At the B3LYP level, ordered AlSb0.75P0.25 (#215) shows a calculated VBM–CBM gap of 2.07 eV.
At the r²SCAN level, TiGe (F-43m) shows a calculated VBM–CBM gap of 0.43 eV.
According to HSE06@PBE, Zr3Ge3N8 (#146) has a calculated VBM–CBM gap of 2.24 eV.
According to PBE, NiRu (#166) (ε_biax = +0.75% in the (0001) plane) has a calculated VBM–CBM gap of 0.00 eV.
According to GW (G0W0@PBE), InAlSbAs (Pmm2) has a calculated VBM–CBM gap of 0.63 eV.
Measurements on MoS1.5Se0.5 (alloy, P63/mmc) find an optical gap of 1.79 eV (1 layer, photoluminescence). At the PBE0@PBE level, ordered MoS1.5Se0.5 (#156) (ε_biax = +1.5% in the (0001) plane) shows a calculated VBM–CBM gap of 1.71 eV.
According to PBEsol, CuAu-ordered Ga0.5Al0.5N (under +1.5% shear between [110] and [001]) has a calculated VBM–CBM gap of 2.78 eV.
At the HSE06@PBE level, GaAgK2F6 (#225) shows a calculated VBM–CBM gap of 4.11 eV.
At the r2SCAN+rVV10 level, TaRuAgAl (F-43m) shows a calculated VBM–CBM gap of 0.00 eV.
At the PBE level, VZrSi2 (#47) (in the unit cell of TiVSi2) shows a calculated VBM–CBM gap of 0.00 eV.
At the r²SCAN level, ordered Hf0.25Zr0.75Se2 (#215) shows a calculated VBM–CBM gap of 0.83 eV.
According to PBE, LaFeO3 (R-3c) (spins alternating (0001) planes) has a calculated VBM–CBM gap of 0.80 eV.
According to HSE06@PBE, MgSnO2 (P21/m) has a calculated VBM–CBM gap of 2.67 eV.
At the WC level, Cs4PCl (#187) shows a calculated VBM–CBM gap of 0.31 eV.
Experiment gives unstrained SiC (6H, P63mc) a band gap of 3.02 eV (low temperature). According to PBE, 10H-SiC (#156) (ε_[1-100] = +2.4%, uniaxial) has a calculated VBM–CBM gap of 1.85 eV.
At the PBEsol level, SnZn3Pd3Ge (#6) (ε_biax = +1.2% in the (001) plane) shows a calculated VBM–CBM gap of 0.00 eV.
At the r²SCAN level, ScSi2NbO8 (#119) shows a calculated VBM–CBM gap of 3.42 eV.
According to MS2, B5P3As2 (#160) (uniaxially strained by +3% along [0001], zero transverse strain) has a calculated VBM–CBM gap of 1.34 eV.
At the r²SCAN level, CoCuAl2 (Cmme) shows a calculated VBM–CBM gap of 0.00 eV.
At the PBE+D3(BJ) level, Ga2CdAs2 (#65) shows a calculated VBM–CBM gap of 0.00 eV.
At the PBEsol level, CdMgSSe (#160) shows a calculated VBM–CBM gap of 1.59 eV.
At the LDA level, ordered Si0.5Ge0.25Sn0.25 (#156) (ε_[0001] = +1%, uniaxial) shows a calculated VBM–CBM gap of 0.00 eV.
As measured, unstrained Cu2O (cuprite, Pn-3m) has a band gap of 2.17 eV. At the PBE0 level, Cu2O (Pn-3m) (+1.5% biaxial strain in the (001) plane, other dimensions held) shows a calculated VBM–CBM gap of 2.76 eV.
At the HSE06@PBE level, AlTaO4 (Cmmm) shows a calculated VBM–CBM gap of 3.74 eV.